tetragonal Sr₄MgV₃O₁₂ (I4/mmm, tetragonal) by HSE06 -> highest V on-site moment magnitude within atom-centered spheres 0.74 μ_B
AgCdF4 (I4/mcm) by HSE06 -> highest Ag on-site moment magnitude within atom-centered spheres 0.63 μ_B
rhombohedral Sr₂CrOsO₆ (R3̄, rhombohedral) by HSE06 -> highest Cr on-site moment magnitude within atom-centered spheres 2.35 μ_B, highest Os on-site moment magnitude within atom-centered spheres 1.38 μ_B, highest O on-site moment magnitude within atom-centered spheres 0.10 μ_B; vs lab value: ordered moment = 2.03 μB (for Cr, give or take 0.3, at 2 K, by neutron diffraction, on a powder), ordered moment = 0.73 μB (for Os, 2 K, neutron powder diffraction)
BaReO4 (I41/a) by HSE06 -> highest Re on-site moment magnitude within atom-centered spheres 0.33 μ_B
Cr2O2ClF (Pmm2) by HSE06 -> highest Cr on-site moment magnitude within atom-centered spheres 2.48 μ_B
CoMnP4O12 (C2/c) by HSE06 -> highest Mn on-site moment magnitude within atom-centered spheres 4.23 μ_B, highest Co on-site moment magnitude within atom-centered spheres 2.65 μ_B
monoclinic Li₃CoMnO₅ (C2/m, monoclinic) by HSE06 -> highest Mn on-site moment magnitude within atom-centered spheres 2.62 μ_B
YBi2MnO6 (P1) by HSE06 -> highest Mn on-site moment magnitude within atom-centered spheres 3.33 μ_B
Pt2NiSn (I4/mmm) by HSE06 -> highest Ni on-site moment magnitude within atom-centered spheres 1.13 μ_B
orthorhombic CuTa₂O₆ (Imm2, orthorhombic) by HSE06 -> highest Cu on-site moment magnitude within atom-centered spheres 0.75 μ_B
monoclinic SrFe₂Cl₈ (C2/c, monoclinic) by HSE06 -> highest Fe on-site moment magnitude within atom-centered spheres 3.90 μ_B, highest Cl on-site moment magnitude within atom-centered spheres 0.19 μ_B
tetragonal Cs₂TlVOF₅ (I4mm, tetragonal) by HSE06 -> highest V on-site moment magnitude within atom-centered spheres 0.74 μ_B
orthorhombic MgCrVO₄ (Imma, orthorhombic) by HSE06 -> highest Cr on-site moment magnitude within atom-centered spheres 2.47 μ_B, highest V on-site moment magnitude within atom-centered spheres 1.53 μ_B
monoclinic Hg₂VF₈ (C2/m, monoclinic) by HSE06 -> highest V on-site moment magnitude within atom-centered spheres 0.76 μ_B
triclinic InCrF₃ (P1̄, triclinic) by HSE06 -> highest Cr on-site moment magnitude within atom-centered spheres 2.89 μ_B
orthorhombic Lu₂Cu₂O₅ (Pna2₁, orthorhombic) by HSE06 -> highest Cu on-site moment magnitude within atom-centered spheres 0.72 μ_B, highest O on-site moment magnitude within atom-centered spheres 0.14 μ_B
orthorhombic Rb₂AgBr₂Cl₂ (Pmm2, orthorhombic) by HSE06 -> highest Ag on-site moment magnitude within atom-centered spheres 0.34 μ_B, highest Br on-site moment magnitude within atom-centered spheres 0.14 μ_B, highest Cl on-site moment magnitude within atom-centered spheres 0.11 μ_B
TlAgMnBr5 (C2/c) by HSE06 -> highest Mn on-site moment magnitude within atom-centered spheres 4.32 μ_B, highest Ag on-site moment magnitude within atom-centered spheres 0.15 μ_B
tetragonal CaPaV₂O₈ (I4̄m2, tetragonal) by HSE06 -> highest V on-site moment magnitude within atom-centered spheres 0.68 μ_B
cubic BaSr₇Fe₈O₂₄ (Pm3̄m, cubic) by HSE06 -> highest Fe on-site moment magnitude within atom-centered spheres 3.54 μ_B
cubic AlZr₄S₈ (F4̄3m, cubic) by HSE06 -> highest Zr on-site moment magnitude within atom-centered spheres 0.20 μ_B
triclinic MgMnSiO₅ (P1̄, triclinic) by HSE06 -> highest Mn on-site moment magnitude within atom-centered spheres 2.54 μ_B
Cs3WCl7 (P4/mbm) by HSE06 -> highest W on-site moment magnitude within atom-centered spheres 1.21 μ_B
orthorhombic Li₄AgCrCl₈ (Cmmm, orthorhombic) by HSE06 -> highest Cr on-site moment magnitude within atom-centered spheres 2.78 μ_B
tetragonal Rb₄U₃NpO₁₂ (I4/mmm, tetragonal) by HSE06 -> highest Np on-site moment magnitude within atom-centered spheres 1.84 μ_B, highest U on-site moment magnitude within atom-centered spheres 0.90 μ_B
trigonal LaTiTeO₆ (P3̄1c, trigonal) by HSE06 -> highest Ti on-site moment magnitude within atom-centered spheres 0.17 μ_B, highest Te on-site moment magnitude within atom-centered spheres 0.12 μ_B
Cs2RhCl2F4 (I4/mmm) by HSE06 -> highest Rh on-site moment magnitude within atom-centered spheres 0.64 μ_B
monoclinic NiPO₄ (C2, monoclinic) by HSE06 -> highest Ni on-site moment magnitude within atom-centered spheres 0.98 μ_B
monoclinic K₃Ba₂CeO₆ (C2/m, monoclinic) by HSE06 -> highest O on-site moment magnitude within atom-centered spheres 0.23 μ_B
trigonal MnGe₂I₆ (P3̄1m, trigonal) by HSE06 -> highest Mn on-site moment magnitude within atom-centered spheres 4.62 μ_B
monoclinic Na₃ScMo₂O₆ (C2/m, monoclinic) by HSE06 -> highest Mo on-site moment magnitude within atom-centered spheres 1.68 μ_B
trigonal AgPtAsO₆ (P3̄1c, trigonal) by HSE06 -> highest Ag on-site moment magnitude within atom-centered spheres 0.68 μ_B, highest O on-site moment magnitude within atom-centered spheres 0.13 μ_B